Compound, Space group, System, Theory, Remark, Result, measured
CO2, P42/mnm, -, HSE06+D3, -, calculated min. direct gap 8.740 eV, -
Mn2Fe3Al4, P-3m1, at 8 GPa, HSE06, doubtful, calculated band gap 0.00 eV, -
Sc₆C, P3̄1m, -, HISS, -, bulk modulus 59 GPa, -
vanadium dioxide(R), -, -1.5% strain applied along the [110] axis, r²SCAN, -, avg. transverse strain εT 0.228 %, -
Li2SiSe2S, Cmc21, -, r²SCAN, -, heat of formation -1.08 eV/atom, -
MnFeHfGa₂, I4̄m2, -, LDA, -, magnetic moment 0.75 μB per atom, -
GaAlB2As4, Imm2, -, TASK, -, calculated band gap 0.62 eV, -
BeCu₂TiSe₄, I4̄2m, -, PBEsol, -, volume per atom 20.0 A^3/atom, -
AgCu₃Al₃, I4mm, -, r²SCAN+SOC, -, volume per atom 13.7 A^3/atom, -
Y4PSe2S, P2/m, -, WC, -, heat of formation -1.96 eV/atom, -
Ge₄SiC, P3m1, pressurized to 5 GPa, GAM, -, volume per atom 18.5 A^3/atom, -
rutile tantalum dioxide, -, -2.4% (110) biaxial strain, r²SCAN, -, volume per atom 11.3 A^3/atom, unstrained TaO2 (I41/a): volume = 11.31 Å³/atom (diffraction)
AuTlBr₄, C2/m, -, HSE06, -, calculated min. direct gap 1.671 eV, -
BaSrCo2O6, P4/mmm, started as P4/m, SevenNet-0 (machine-learned potential), -, volume per atom 12.1 A^3/atom, -
HgScAlSe2Te2, C2, -, r²SCAN, -, a 8.391 Å; cell length b 12.03 Å; c-axis length 6.054 Å; theoretical density 5.163 g/cm3; mean NN distance 2.546 Å; cell angle beta (conventional cell) 133.8 deg, -
Cd₂SnSiAs₄, Fmm2, -, r²SCAN, -, calculated band gap 0.00 eV, -